Simulation summary

As measured, SiO2 (P3221) has a volume of 12.56 Å³/atom (diffraction). rigid-ion Morse (force field) gives alpha-quartz SiO2 in P3221 a mean atomic volume of 13 Å^3/atom.

Experiment gives NbSe2 (P63/mmc) a volume of 21.44 Å³/atom (diffraction). PBE+D3(BJ) predicts that 2H-NbSe2 in P63/mmc has a mean atomic volume of 21 Å^3/atom.

PBE+D3(BJ) predicts that Al3PAs2 in P3m1 (+2.4% biaxial strain in the (0001) plane) has a mean atomic volume of 23 Å^3/atom.

PBE+D3(BJ) predicts that AlB7N8 in P-6m2 has a mean atomic volume of 10 Å^3/atom.

Experimentally, NaF (Fm-3m) has a volume of 12.44 Å³/atom (303 K, diffraction). LDA gives CsCl-type NaF a mean atomic volume of 10 Å^3/atom.

As measured, unstrained CdV2O6 (C2/m) has a volume of 12.01 Å³/atom (diffraction). PBEsol gives brannerite-type CdV2O6 in C2/m (+3% biaxial strain in the (010) plane) a mean atomic volume of 12 Å^3/atom.

optB88-vdW predicts that BaAl4 in I4/mmm has a mean atomic volume of 24 Å^3/atom.

PET-OMat-S (machine-learned potential) predicts that Ti3W2VN6 in Amm2 (at 2 GPa) has a mean atomic volume of 10 Å^3/atom.

PBE predicts that Li2TaNbO6 in R-3 (-4.5% biaxial strain in the (11-20) plane) has a mean atomic volume of 10 Å^3/atom.

SevenNet-0 (machine-learned potential) predicts that FeB-type TiSi (at 10 GPa) has a mean atomic volume of 14 Å^3/atom.

AM05 gives ThNi2Ge2 in I4/mmm (-0.75% biaxial strain in the (001) plane) a mean atomic volume of 16 Å^3/atom.

PET-MAD-S 1.6 (machine-learned potential) predicts that BaSrZr2S6 in P-6m2 (at 2 GPa) has a mean atomic volume of 24 Å^3/atom.

In experiments on Mg2Si (Fm-3m), the volume is 21.34 Å³/atom (diffraction). PBEsol predicts that β-Mg2Si has a mean atomic volume of 21 Å^3/atom.

rigid-ion Morse (force field) predicts that ordered Mg0.25Zn0.75O in Amm2 (-2% uniaxial strain along [100]) has a mean atomic volume of 12 Å^3/atom.

PBE predicts that Mn2Fe2PdNi3 in Pmmm (+1.5% uniaxial strain along [010]) has a mean atomic volume of 13 Å^3/atom.

PBEsol gives PbGeSi14 in P-42m (+1% biaxial strain in the (100) plane) a mean atomic volume of 21 Å^3/atom.

SevenNet-l3i5 (machine-learned potential) gives InAuO in P-42m (at 4 GPa) a mean atomic volume of 18 Å^3/atom.

LDA predicts that Hg2Ga2Se3Te in P3m1 has a mean atomic volume of 25 Å^3/atom.

Experimentally, unstrained La2CoO4 (Cmce) has a volume of 13.50 Å³/atom (diffraction). PBE predicts that tetragonal La2CoO4 in I4/mmm (-2% uniaxial strain along [100]) has a mean atomic volume of 13 Å^3/atom.

Experimentally, Cs2TiF6 (P-3m1) has a volume of 18.59 Å³/atom (295 K, diffraction). r²SCAN gives Cs2TiF6 in P-3m1 a mean atomic volume of 18 Å^3/atom.

Experiment gives Ta2Ni (I4/mcm) a volume of 15.55 Å³/atom (diffraction). PBEsol predicts that CuAl2-type Ta2Ni has a mean atomic volume of 15 Å^3/atom.

Measurements on ZrCo6Ge6 (P6/mmm) find a volume of 13.32 Å³/atom (diffraction). PBE gives ZrCo6Ge6 in P6/mmm a mean atomic volume of 13 Å^3/atom.

PBE gives In2AlAs3 in P3m1 (-3.6% uniaxial strain along [11-20]) a mean atomic volume of 27 Å^3/atom.

PET-MAD-S 1.6+D3(BJ) (machine-learned potential) predicts that Al8Te4Se3S in P3m1 (-3.6% biaxial strain in the (0001) plane) has a mean atomic volume of 26 Å^3/atom.

PBE predicts that Re2N in P63/mmc has a mean atomic volume of 12 Å^3/atom.

PBE predicts that MnAu4 in I4/m has a mean atomic volume of 17 Å^3/atom.

Experimentally, SiC (R3m) has a volume of 10.36 Å³/atom (diffraction). PET-OMAD-S (machine-learned potential) gives SiC in P3m1 a mean atomic volume of 10 Å^3/atom.

r²SCAN predicts that Ti5V3Si8 in Cmmm (+2% uniaxial strain along [001]) has a mean atomic volume of 14 Å^3/atom.

PBEsol gives YInB2N4 in Pmmm a mean atomic volume of 11 Å^3/atom.

PET-OMat-S (machine-learned potential) gives Fe2Co3Ag3 in P4mm (-0.75% uniaxial strain along [001]) a mean atomic volume of 14 Å^3/atom.

PBE predicts that AgInSeS in I2_12_12_1 (+1% biaxial strain in the (010) plane) has a mean atomic volume of 27 Å^3/atom.

GFN1-xTB (tight binding) gives ordered MoS0.5Se1.5 in P-6m2 (-0.75% biaxial strain in the (0001) plane) (remark: doubtful: it relaxed to a cell whose proportions differ from the given one's by over 8%) a mean atomic volume of 19 Å^3/atom.